[HSE06] MgSc2Ni (P4/mmm): formation energy = -0.30 eV per atom
[HISS] PtNi₃ (R3̄m, no. 166), +3% [11̄00]/[0001] shear strain (remark: doubtful: the cell isn't fully relaxed): theoretical band gap = 0.00 eV
[LDA] L12 Fe₃Ge, under uniaxial strain of -3% in the [111] direction: density of states within about 0.2 eV of the Fermi level = 1.296 states/eV per atom, mean Fermi velocity = 1.710 10⁵ m/s, spin polarisation near the Fermi level = -40.50 %, largest spin moment on one atom = 1.802 μB, energy relative to the unstrained cell = 7.943 meV/atom, uniaxial stress, positive in tension = -7.352 GPa; vs observed: unstrained Fe3Ge (Pm-3m): ordered moment = 2.2 μB (for Fe, by magnetisation measurements)
[PBEsol] CaZn₄Se₄Te (Imm2, no. 44), +1.5% [100]/[010] shear strain: lowest optical phonon at the zone centre (negative if imaginary) = 22.73 cm⁻¹
[HSE06] TaAu₅ (C2/m, no. 12), 12 GPa: volume = 16.5 Å³ per atom
[MS0] TaNb₃P₄ (Cm, no. 8) (remark: doubtful: it includes the strain energy of another functional's geometry): formation energy = -0.94 eV per atom
[r²SCAN] Mg2GeSiSb4 (I-4): volume = 30.8 Å³ per atom
[SOGGA] HfAuZn2 (Immm): volume = 15.7 Å³ per atom
[PBEsol] Au₂ZnSiS₄ (Pmn2₁, no. 31), -1.2% biaxial strain parallel to (001) (remark: without LO-TO splitting): highest zone-center phonon = 517 cm⁻¹
[WC] SrPtAs (P6₃/mmc, no. 194): theoretical band gap = 0.00 eV; vs observed: band gap = 0 eV (a metal, no gap)
[r2SCAN+SOC] Ta₃NbAsN₃ (Cm, no. 8) (remark: doubtful: it includes the strain energy of another functional's geometry): formation energy = -0.84 eV per atom
[r²SCAN] Ta₂VC₂ (R3̄m, no. 166): resistivity from phonons at 300 K (in the basal plane) = 18.37 μΩ cm, resistivity from phonons at 300 K (along c) = 13.06 μΩ cm, electron-phonon coupling constant λ = 0.396, electrons' mean free path at 300 K = 8.161 nm